Calculated properties

1. NbGe2 (space group I4/mmm): PET-OMAD-S (machine-learned potential) (remark: without LO-TO splitting) ω_max(Γ) 203 cm⁻¹
2. TiBiFe2O6 (space group R3): PET-OMat-S (machine-learned potential) (remark: not the ground state) bulk modulus B_0 139 GPa
3. Ca1 O3 Sn1 (space group Pm-3m), on the lattice of SrSnO3: PBEsol0 computed E_g^dir 4.187 eV
4. Ag2 C1 O7 Si1 Sn1 (space group P21/m): r2SCAN (remark: doubtful) reciprocal of the direction-averaged inverse hole effective mass 5.531 m₀
5. Ba1 O6 Sr1 Zr2 (space group Amm2): SevenNet-0+D3(BJ) (machine-learned potential) V/N 14.9 Å³/atom
6. Ge2 Si1 Sn1 (space group P3m1): rSCAN density of states N(E) averaged over approximately E_F ± 0.2 eV 0.027 states/eV per atom
7. CoPd (space group R-3m), at 3 GPa: PBEsol lattice constant a 2.631 angstrom, unit-cell edge length c 12.65 angstrom, crystal density 10.87 g/cm^3, mean NN distance 2.599 angstrom
8. Re1 V3 (space group P4/mmm): r2SCAN formation enthalpy -0.30 eV/atom
9. B3 BeS: GW (G0W0 from PBE) computed bandgap 4.49 eV; vs experiment: band gap = 5.5 eV
10. Br3 Cs1 Ti1 (space group P63/mmc), +2% uniaxial strain along [1-100]: PBE lattice constant a 8.088 angstrom, unit-cell edge length c 6.002 angstrom, crystal density 4.160 g/cm^3, mean NN distance 2.914 angstrom, shortest Cs–neighbor distance in the first coordination shell 3.838 angstrom, distance from Cs to its farthest first-shell neighbor 4.058 angstrom; vs experiment: unstrained Br3 Cs1 Ti1 (P63/mmc): a = 7.656, c = 6.357 Å (diffraction)
11. Hf1 Si8 V3 (space group Amm2): PBE density of states N(E) averaged over approximately E_F ± 0.4 eV 0.539 states/eV per atom
12. NiPd (space group R-3m), on the lattice of NiFe: LDA (VWN) density of states N(E) averaged over approximately E_F ± 0.2 eV 1.505 states/eV per atom, mean carrier speed at the Fermi energy 3.334 10⁵ m/s, spin polarisation of the electronic states near the Fermi level -57.89 %, maximum local spin moment 0.675 Bohr magnetons
13. Pb1 Sn4 Te5 (space group I4/mmm), +3% uniaxial strain along [100]: PBEsol unit-cell edge length c 31.58 angstrom, crystal density 6.857 g/cm^3, mean NN distance 3.142 angstrom, shortest Sn–neighbor distance in the first coordination shell 3.126 angstrom, distance from Sn to its farthest first-shell neighbor 3.183 angstrom, average lateral strain -0.903 %
14. As2 Ca1 Hf1 (space group R-3m): SCAN (remark: doubtful: it includes the strain energy of another functional's geometry) formation enthalpy -1.27 eV/atom
15. Au2InSb (space group P4/mmm): PBEsol formation enthalpy 0.00 eV/atom
16. Ag12 Au1 In3 (space group Pmmm), +1.6% uniaxial strain along [010]: r2SCAN distance from Ag to its farthest first-shell neighbor 3.051 angstrom, average lateral strain -0.547 %
17. Ba2 Nb1 O6 Sc1 (space group Pmm2), -1.2% biaxial strain in the (010) plane: rev-vdW-DF2 computed bandgap 1.10 eV
18. Fe1 Mn1 Ni9 Pt1 (space group P3m1): PBEsol lattice constant a 5.004 angstrom, unit-cell edge length c 6.130 angstrom, crystal density 10.42 g/cm^3, mean NN distance 2.464 angstrom
19. Al1 As1 N1 Sb1 (space group P3m1): PBEsol crystal density 4.858 g/cm^3, mean NN distance 2.156 angstrom, lattice constant a 3.914 angstrom, unit-cell edge length c 6.123 angstrom, average As-site bond length (3 nearest neighbors) 2.267 angstrom
20. Al8 S3 Se5 (space group P3m1): PET-OMat-S+D3(BJ) (machine-learned potential) bulk modulus B_0 31 GPa
21. B2 Co1 Cu1 Er1 (space group I-4m2): PBEsol magnetization M 0.55 Bohr magnetons per atom
22. Na4 O5 Te1 (space group P-1), at 16 GPa: PBE V/N 10.7 Å³/atom; vs experiment: Na4 O5 Te1 (P-1) at ambient pressure: volume = 11.88 Å³/atom (diffraction)
23. Al4 Ni3 Pt1 (space group Pm): PET-OMat-S (machine-learned potential) bulk modulus B_0 154 GPa
24. half-Heusler NbRuSb (space group F-43m): LDA (remark: without LO-TO splitting) ω_max(Γ) 240 cm⁻¹